Mo3Fe [Pm-3n] by HSE06 (remark: doubtful) -> spin polarization P close to the Fermi level 3.37 %
FeSn2 [Fddd] by optB88-vdW -> spin polarization P close to the Fermi level -23.63 %, largest on-site spin moment 2.043 μ_B [experimental value: FeSn2 (I4/mcm): ordered moment = 1.7 μB (for Fe, 5 K, magnetic structure in MAGNDATA)]